{"compound": "ordered K2Se0.5S2.5", "space_group": "Cm", "method": "TM", "E_form [eV per atom]": -0.92}
{"compound": "YSc2In2N5", "space_group": "Cm", "system": "+4.5% biaxial strain in the (001) plane", "method": "MACE-MPA-0 (machine-learned potential)", "E_strain [meV atom⁻¹]": 45.12, "mean biaxial stress (tension positive) [GPa]": 10.71}
{"compound": "TaZr2Mn", "space_group": "Immm", "method": "LDA", "average DOS within approximately ±0.2 eV of the Fermi level [states/eV per atom]": 0.976, "average electron speed at the Fermi level [10⁵ m/s]": 3.663}
{"compound": "Hg2GeTe4", "space_group": "I-4", "system": "+1.12% shear, axes [001] and [100]", "experiment": "unstrained Hg2GeTe4 (I-4): band gap = 0.4 eV (polycrystal, Goldsmid-Sharp estimate from the measured Seebeck maximum)", "method": "r2SCAN", "theoretical direct gap Eg,dir [eV]": 0.451}
{"compound": "Na2HgSiS3Se", "space_group": "Cm", "system": "in the Ag2HgSiS3Se lattice", "method": "HSE06", "average nearest-neighbour interatomic distance [Å]": 2.304, "average distance from the Na site to its 4 nearest neighbors [Å]": 2.623}
{"compound": "ordered Mg0.75Zn0.25O", "space_group": "Pm-3m", "system": "(001)-plane biaxial strain: +1%", "method": "r2SCAN", "E_strain [meV atom⁻¹]": 1.739, "mean biaxial stress (tension positive) [GPa]": 3.086}
{"compound": "SrGa2Se2Te2", "space_group": "Cccm", "method": "HISS", "average electron effective mass [m0]": 0.33}
{"compound": "SbRh3", "space_group": "Pm-3m", "method": "r2SCAN", "cell length a [Å]": 3.926, "mass density [g/cc]": 11.81, "average nearest-neighbour interatomic distance [Å]": 2.776, "shortest Sb–neighbor distance in the first coordination shell [Å]": 2.776, "longest Sb bond length in the first coordination shell [Å]": 2.776}